DFT-PBE run on Zn2MgO3 (P3m1), ordered P3m1 structure with 33% unlike-atom pairs finished: E − E(P63mc ordering) = -0.264 meV per atom
DFT-PBEsol run on Al3CuNi (P3m1), at a pressure of 5 GPa finished: relative volume change = -3.528 %
DFT (LDA) run on LaRu2P2 (I4/mmm) finished: electronic density of states near the Fermi level (within about 0.2 eV) = 0.502 states/eV per atom
PET-OMAD-S (machine-learned potential) run on rock-salt MgS, at a pressure of 5 GPa finished: cell volume per atom = 16.4 Å3/atom [expt.: MgS (Fm-3m) at ambient pressure: volume 17.61 Å³/atom (diffraction)]
LAK run on Ta2LuScO8 (Imm2) (remark: doubtful: it includes the strain energy of another functional's geometry) finished: E_f = -3.59 eV atom⁻¹
DFT (LDA) run on TiSnBa2O6 (Fm-3m) finished: cell volume per atom = 13.1 Å3/atom
revTPSS run on ZrVSi2 (Pmc21) (remark: doubtful: it includes the strain energy of another functional's geometry) finished: E_f = -0.67 eV atom⁻¹
PBE+D3(BJ) run on GaInTe2 (P-6m2) finished: cell length a = 4.189 Å, c = 17.15 Å, density ρ = 5.605 g/cc, mean nearest-neighbour distance = 2.694 Å